Compound  Symmetry  Case  Functional  Shear modulus G [GPa]  Young modulus [GPa]  expt.
HgCdPCl2  C2/m  -  r2SCAN  16  43  -
Li₂BaO₂  Pnma, #62  -  r2SCAN  32  85  -
Tl2Pt3S4  P2/m  -  r2SCAN+rVV10  20.3  55.3  -
GdPt₂Sn  P6₃/mmc, #194  -  PBE  45.2  121  -
RbCuMoS₄  I4̄, #82  -  r2SCAN+rVV10  14  35  -
LiAu4  I4/m  -  PBE  28.2  78  -
NaBi₂VO₆  P2₁, #4  -  r2SCAN  24  63  -
WPt₃Zn  Imm2, #44  no spin  r2SCAN  90  242  -
EuCd2Sb2  P-3m1  -  r2SCAN  21.6  56  -
ZrRuSi  P6̄2m, #189  -  PBE  101  258  -
LiBF₄ (lithium tetrafluoroborate)  I4̄, #82  -  r2SCAN  2.9  7.3  -
B20 AuBe  -  -  PBE  45  122  -
KNa5O3  P3m1  -  PBE  20  48  -
TiRuOsGe  P4/nmm  -  r2SCAN  133.6  343  -
Ta₂Ni  Fddd, #70  -  PBE  75.6  203  -
Pt₈In₂Si  P4/mmm, #123  -  r2SCAN  69  189  -
cubic perovskite europium titanate  -  -  PBE  100  252  Young's modulus = 280 GPa (from the resonant ultrasound elastic moduli of Li et al.)
YPtP  P6̄m2, #187  -  r2SCAN  54  142  -
V₂AlB₆  P6/mmm, #191  -  r2SCAN  209  496  -
BeGaReO₆  P2₁, #4  -  r2SCAN+rVV10  24  60  -
CrAsO₄ (chromium arsenate)  P4̄2₁m, #113  -  r2SCAN+U  131  330  -
V₅Be₂B₄  Immm, #71  no spin  r2SCAN  147  363  -
Ba3BiN  P63/mmc  -  r2SCAN+rVV10  17  42  -
TlSnSbO₆  P4̄2₁m, #113  -  r2SCAN+rVV10  72  191  -